First-principles data

At the DFT (LDA) level, BaSr8As6 (R-3) (remark: doubtful: it includes the strain energy of another functional's geometry) shows an enthalpy of formation of -1.14 eV/atom.
At the DFT (LDA) level, SiSe2 (Ibam) (remark: doubtful: it relaxed to a cell whose proportions differ from the given one's by over 8%) shows a volume per atom of 26.3 Å³/atom. When it is measured, the volume is 28.28 Å³/atom (diffraction).
At the MACE-MPA-0 (machine-learned potential) level, Al₂C₂Ca (P3̄m1, #164) (-2.4% biaxial strain in the (0001) plane) shows an E(ε) − E(0) of 16.59 meV per atom and a ⟨σ∥⟩ (tension positive) of -8.855 GPa.
At the DFT (PBEsol) level, CdHgS₄Zn₂ (Cm, #8) (at 2 GPa) shows a wavenumber of the lowest-lying optical phonon at the Brillouin zone centre (negative if imaginary) of 25.16 cm^-1.
At the DFT (PBEsol) level, HfSi (Cmcm, #63) (remark: doubtful) shows an average Fermi velocity of 5.345 10⁵ m/s.
According to HISS+SOC, MAX-phase CGaTa₂ (+2.4% biaxial strain in the (0001) plane, other dimensions held) has a computed energy band gap of 0.00 eV.
At the TASK level, H₆InLiRu (P312, #149) shows a computed lowest direct bandgap of 2.799 eV.
At the PET-OMat-S (machine-learned potential) level, AlCaSi (Cmcm, #63) shows an enthalpy of formation of -0.33 eV/atom.
At the DFT (PBEsol) level, FeCo2AlC (P4/mmm) (+1% biaxial strain in the (100) plane) shows a volume per atom of 10.1 Å³/atom.
At the DFT (PBEsol) level, Al₂GaN₅Sc₂ (I4̄m2, #119) (on the lattice of In2GaAl2N5) (remark: without LO-TO splitting) shows a top zone-centre optical mode of 724 cm^-1.
At the r2SCANh level, Al₃AsNP (Imm2, #44) shows a computed energy band gap of 1.37 eV.
At the optB88-vdW level, Ge₂HfO₈Zr (I4̄, #82) shows a computed energy band gap of 3.63 eV.
According to DFT (PBEsol), YMn2SiP (I4mm) has a wavenumber of the lowest-lying optical phonon at the Brillouin zone centre (negative if imaginary) of 173.1 cm^-1.
At the DFT (PBEsol) level, Al₂AsBi₃GaIn (Pm, #6) shows a computed energy band gap of 0.00 eV.
According to hybrid DFT (HSE06), palmierite-type Ba3Nb2O8 (R-3m) has a computed energy band gap of 6.14 eV.
According to PET-OMat-S (machine-learned potential), CoPS (Pmn2₁, #31) has a compression modulus of 145 GPa.
According to DFT (r2SCAN), Ag₃BaSc₂ (P4/mmm, #123) has an enthalpy of formation of -0.21 eV/atom.
According to hybrid DFT (HSE06), CaMgS₂ (Cmcm, #63) has a computed energy band gap of 3.99 eV.
At the PET-OMat-S (machine-learned potential) level, BeHg₃SeTe₃ (R3m, #160) shows a volume per atom of 31.7 Å³/atom.
At the HSEsol level, Y2NiZnSi2 (Pmm2) (at 2.5 GPa) shows an electronic DOS in a window of about ±0.2 eV centered on the Fermi energy of 0.411 states/eV per atom.
At the DFT (r2SCAN) level, GeO₄Ti (I4̄m2, #119) (-1% biaxial strain in the (001) plane) shows a unit cell dimension a of 3.671 Å, a unit-cell parameter c of 9.740 Å, a ρ_calc of 4.667 g/cm3, a mean distance to the closest neighbouring atom of 1.893 Å, a shortest Ti–neighbor distance in the first coordination shell of 1.912 Å and a longest Ti bond length in the first coordination shell of 2.023 Å.
At the optPBE-vdW level, W2Mo4RuRh (Pmmm) shows a volume per atom of 15.7 Å³/atom.
At the MACE-MPA-0 (machine-learned potential) level, Ag₅ScSi (P4/mmm, #123) (remark: without LO-TO splitting) shows a top zone-centre optical mode of 223 cm^-1.
At the DFT (r2SCAN) level, CaHfN2 (I-42d) shows a wavenumber of the lowest-lying optical phonon at the Brillouin zone centre (negative if imaginary) of 170.5 cm^-1, a mean clamped-ion dielectric constant of 5.341, a directionally averaged long-wavelength refractive index of 2.311 and an extraordinary minus ordinary refractive index of 0.056.